At the WC level, Sn2HfZrO6 in P4/mmm (remark: doubtful: it includes the strain energy of another functional's geometry) shows an enthalpy of formation of -2.40 eV/atom.
At the r²SCAN level, Ni8CoFe3 in P2/m, monoclinic shows a net spin moment of 1.36 μB/atom.
According to PBEsol, KSc2CuO4 in C2/m (at 8 GPa) has a lattice parameter a of 12.38 angstrom, a length of lattice vector b of 3.151 angstrom, a mass per unit volume of 4.367 g cm⁻³, an average nearest-neighbor distance ⟨d_NN⟩ of 1.983 angstrom, a d_min(Sc–first shell) of 1.962 angstrom and a (V − V_0)/V_0 of -8.558 %.
At the r²SCAN level, VZrF6 in Fm-3m, cubic shows a net spin moment of 0.38 μB/atom.
According to PBEsol, YAsTeSe in R3m, rhombohedral has a mass per unit volume of 5.821 g cm⁻³, an average nearest-neighbor distance ⟨d_NN⟩ of 2.811 angstrom, a lattice parameter a of 4.331 angstrom, a unit cell dimension c of 19.52 angstrom and a mean As-site bond distance (CN = 3) of 2.598 angstrom.
At the revTPSS level, ordered HfSSe0.5Te0.5 in Cm, monoclinic (+2.25% shear strain between [010] and [100]) shows a calculated E_gap of 0.00 eV.
At the PBE+D3 level, Sn3Cd3Mg2O8 in C2, monoclinic shows a CBM effective mass of 1.03 m₀.
At the optB86b-vdW level, β-lithium aluminide shows a frequency of the lowest Γ-point optical mode (negative values denote imaginary frequencies) of 268.9 cm⁻¹.
At the PBEsol level, K5AuO2I2 in Pbam (at 1 GPa) shows a lattice parameter a of 7.030 angstrom, a length of lattice vector b of 13.75 angstrom, a unit cell dimension c of 5.385 angstrom, a mass per unit volume of 4.329 g cm⁻³, an average nearest-neighbor distance ⟨d_NN⟩ of 2.618 angstrom and a d_min(O–first shell) of 2.015 angstrom. In the lab, K5AuO2I2 (Pbam) shows a = 7.204, b = 14.027, c = 5.511 Å (diffraction, on the paper's own axes).
At the GLLB-SC level, ordered Ge0.25Si0.75O2 in Pmmm, orthorhombic shows an orientationally averaged effective hole mass (harmonic average) of 1.494 m₀.
According to SevenNet-0 (machine-learned potential), CuPt-ordered In0.5Ga0.5Sb has a V/N of 33.3 Å³ per atom.
According to PBE, chalcopyrite magnesium silicon arsenide (remark: doubtful) has an average ε_∞ of 10.26 and a zero-frequency electronic refractive index (directional average) of 3.204.
According to PBE, SnIn2S2Te2 in I-4m2 (on the lattice of SnBi2S2Te2) has an average nearest-neighbor distance ⟨d_NN⟩ of 2.841 angstrom and a mean In-site bond distance (CN = 6) of 2.994 angstrom.
According to PBEsol, Hf2ZrSiO8 in R3m (on the lattice of Hf2ZrTiO8) has a calculated E_gap of 2.38 eV.
According to HSE06, MoV3O8 in C2/m (+0.75% biaxial strain in the (001) plane) has a net spin moment of 0.42 μB/atom.
At the MACE-MPA-0 (machine-learned potential) level, CuRbO in I4/mmm, tetragonal (started as I-4m2) shows a V/N of 23.0 Å³ per atom. As measured, it has a volume of 22.04 Å³/atom (diffraction).
At the PBE0 level, ordered In0.25Ga0.75Se0.5S0.5 in P3m1, trigonal (-2.25% biaxial strain in the (0001) plane) shows a calculated E_gap of 2.81 eV.
At the PBEsol level, tricalcium tungstate in R-3, rhombohedral (at 8 GPa) shows an ε_s of 12.2. As measured, Ca3WO6 (P21/c) at ambient pressure has a static permittivity of 15.3 (polycrystal, microwave dielectric measurement).
At the PBE+D3(BJ) level, ReWS4 in P-3m1, trigonal shows an enthalpy of formation of -0.68 eV/atom.
At the PBEsol level, FeCoB2 in Pmn21 (+1.5% uniaxial strain along [010]) shows an electronic DOS in a window of about ±0.2 eV centered on the Fermi energy of 0.612 states/eV per atom, a spin polarization P close to the Fermi level of -66.11 %, a largest atomic spin magnetic moment of 1.158 μB, a total energy per atom referenced to zero strain of 1.127 meV/atom and a uniaxial stress σ (positive in tension) of 3.396 GPa.
At the PBEsol level, HgMg2STe2 in P3m1, trigonal shows an orientationally averaged effective hole mass (harmonic average) of 0.187 m₀.
At the HSEsol level, D019 Ti3Ga in P63/mmc (-0.75% uniaxial strain along [11-20]) shows a calculated E_gap of 0.00 eV.
According to LDA, Zr2Al2O7 in C2/m, monoclinic (at 4 GPa) has a calculated lowest direct band-gap energy E_dir of 3.354 eV.
At the PBEsol level, potassium niobium oxide in P4mm, tetragonal (remark: without LO-TO splitting) shows a highest optical phonon frequency at Γ of 584 cm⁻¹. Experiment gives KNbO3 (orthorhombic perovskite, Amm2) a highest zone-centre phonon of 600 cm⁻¹ (ceramic, 300 K, Raman).
At the rigid-ion Morse (force field) level, ordered Mg0.5Zn0.5TiO3 in R3, rhombohedral shows a V/N of 10.5 Å³ per atom.
According to HSE06@PBE, ordered W0.5Mo0.5O3 in P2_1, monoclinic (+3.38% shear strain between [100] and [010]) has a calculated E_gap of 2.91 eV.
According to LAK, PbGe5 in C2/m (+3% uniaxial strain along [100]) has an electronic DOS in a window of about ±0.4 eV centered on the Fermi energy of 0.173 states/eV per atom.
At the PBEsol level, ReV3 in P4/mmm, tetragonal shows an electronic DOS in a window of about ±0.2 eV centered on the Fermi energy of 1.036 states/eV per atom and an average v_F of 4.019 10⁵ m/s.
According to PBEsol, WC-type molybdenum mononitride in P-6m2, hexagonal (+2.4% biaxial strain in the (0001) plane) has an electronic DOS in a window of about ±0.2 eV centered on the Fermi energy of 0.552 states/eV per atom, an average v_F of 6.098 10⁵ m/s, a total energy per atom referenced to zero strain of 22.85 meV/atom and a mean in-plane normal stress in the tension-positive convention of 15.28 GPa.
At the r²SCAN level, Mn2HgTe3 in I-4m2 (spins ferromagnetic) shows a net spin moment of 1.67 μB/atom.
According to MACE-MPA-0 (machine-learned potential), ordered Ba0.5Sr0.5TiO3 in I4mm, tetragonal (+2.4% biaxial strain in the (001) plane, other dimensions held) has a total energy per atom referenced to zero strain of 16.72 meV/atom and a mean in-plane normal stress in the tension-positive convention of 8.114 GPa.
At the HSE06@PBE level, AlInO3 in R3m, rhombohedral (-3% biaxial strain in the (11-20) plane, other dimensions held) shows a calculated E_gap of 4.30 eV.